AlCuEr (P-62m)
functional: r2SCAN meta-GGA
V/N: 19 Å^3/atom

O12Y4Zr3 (P-1), vanadium-for-Zr substitution (site 2 of 2), sublattice concentration 1/6
functional: DFT (PBEsol)
substitution energy E_sub: 4.1 eV

delta′-NbN (P63/mmc), Cu substituting for Nb, 1 in 18
functional: r2SCAN meta-GGA
substitution energy E_sub: 3.6 eV

rhombohedral KNbO3 (R3m), Li substituting for Nb, 1 in 7
functional: DFT (PBEsol)
calculated maximum gap around the Fermi energy: 2.646 eV
calculated energy of the lowest unoccupied state relative to the highest occupied state: 0.000 eV

NTi3Zr (Pm-3m), neutral Zr monovacancy (V_Zr), 35-site supercell
functional: DFT (PBEsol)
N(E) within ~0.4 eV of EF: 0.981 states/eV per atom

Al4AsGa6N3P6 (C2)
functional: PET-OMAD-S (machine-learned potential)
formation energy from the elements: -0.5 eV/atom

SbTe2Ti2 (R-3m), neutral Te self-interstitial (Te_i), 35-site supercell
functional: r2SCAN+D3(BJ)
N(E) within ~0.4 eV of EF: 0.670 states/eV per atom

CdO (cadmium(II) oxide) (Pm-3n)
functional: LAK
remark: doubtful: it includes the strain energy of another functional's geometry
formation energy from the elements: -1.3 eV/atom
experiment: CdO (Fm-3m): formation enthalpy = -258.4 kJ/mol (298 K, Kubaschewski thermochemical tables)

Br2CaHg(11-20) surface (R-3m), 8.3 Å thick film
functional: MVS
calculated Eg: 2.5 eV

SrRuCoAs2 (I-4m2), neutral Sr vacancy, 25-atom cell, from the pure elements
functional: PET-OMat-S (machine-learned potential)
formation energy: 2.1 eV

r-Al2Ti, Sb-for-Ti substitution (Sb_Ti), sublattice concentration 1/8
functional: r2SCAN meta-GGA
substitution energy E_sub: 3.0 eV

CaFe4Sb12 skutterudite, Pb-for-Sb substitution (Pb_Sb), sublattice concentration 1/24
functional: DFT (PBEsol)
a: 9.085 Å
average distance from the dopant site to its 2 nearest neighbors: 2.596 Å
relative change in mean atomic volume: 0.701 %

AsLiSr(010) surface (Pnma), 9.0 Å thick film
functional: r2SCAN+rVV10
E_vac − E_VBM: 3.2 eV

NbCrSi (P-62m), (10-10) surface, 5.7 Å film
functional: SevenNet-l3i5 (machine-learned potential)
E_surf: 2.5 J m-2

Ga2Te3 (digallium tritelluride) (I4_1md)
functional: AM05
calculated maximum gap around the Fermi energy: 1.028 eV
calculated energy of the lowest unoccupied state relative to the highest occupied state: 1.028 eV
experiment: Ga2Te3 (sphalerite type, F-43m): band gap = 1.1 eV

1T-palladium diselenide, neutral Pd on the Se site (Pd_Se), 27-site supercell
functional: WC
N(E) within ~0.4 eV of EF: 0.410 states/eV per atom

Ba3MgY3Se8 (R-3m), neutral Mg-on-Se antisite (6-fold site), 30-atom cell
functional: HSE12s
N(E) within ~0.4 eV of EF: 0.296 states/eV per atom

CuF5Rb2 (P4/mmm), neutral Cu monovacancy (V_Cu), 32-site supercell
functional: PBEsol+DMFT
largest long-lived d-shell local moment in the paramagnetic state: 1.750 μB
maximum instantaneous local moment of a d shell: 1.806 μB

ClPrTe(100) surface (P4/nmm), 4.4 Å thick film
functional: DFT (PBEsol)
E_vac − EF: 5.1 eV

BaO3Sb (C2/m)
functional: r2SCAN meta-GGA
calculated density: 6.705 g/cm^3
average nearest-neighbor distance: 2.196 Å
a: 10.37 Å
unit-cell parameter b: 5.986 Å
lattice constant c: 6.005 Å
lattice angle β of the conventional cell: 125.3 deg

InPd2SiSr (P4/nmm), neutral Pd on the In site (Pd_In), 30-site supercell
functional: DFT (PBEsol)
N(E) within ~0.4 eV of EF: 0.517 states/eV per atom

AgIn12Mg3 (P4/mmm), neutral Ag on the Mg site (Ag_Mg) (site 2 of 2), 32-site supercell
functional: GAM
N(E) within ~0.4 eV of EF: 0.434 states/eV per atom

BiGa4In, (11-20) slab, ~7 Å thick, outermost Ga replaced by Zn
functional: r2SCAN meta-GGA
remark: doubtful
E_vac − EF: 4.2 eV

AsFSrZn(100) surface (P4/nmm), 8.1 Å thick film
functional: vdW-DF-C09
E_vac − E_VBM: 3.5 eV

Cd6Se5Te3Zn2 (P3m1), Sb-for-Se substitution (Sb_Se) (site 2 of 5), sublattice concentration 1/15
functional: LC-ωPBE
calculated energy of the lowest unoccupied state relative to the highest occupied state: 0.000 eV

Ag2AuIn(11-20) surface (P3m1), 4.5 Å thick film
functional: DFT (PBEsol)
E_surf: 0.9 J m-2

MoS6W2 (Cm), nanosheet, 1-layer
functional: r2SCAN+D3(BJ)
electron affinity: 4.2 eV

AsGa3NSb (Cm), neutral Sb on the Ga site (Sb_Ga) (site 1 of 3), 36-site supercell
functional: r2SCAN meta-GGA
maximum change in position of a host atom: 0.304 Å

Ge6InTe8 (R-3)
functional: DFT-LDA
remark: doubtful: it includes the strain energy of another functional's geometry
formation energy from the elements: 0.0 eV/atom

OSSb2Se (C2/m), nanosheet, 2-layer
functional: HISS+SOC
electron affinity: 3.5 eV

PSr2(11-20) surface (R-3m), 4.5 Å thick film
functional: vdW-DF
E_vac − EF: 1.8 eV

Pt2Si2Zn(110) surface (C2/m), 4.1 Å thick film
functional: r2SCAN meta-GGA
remark: doubtful: it includes the strain energy of another functional's geometry
E_surf: 1.4 J m-2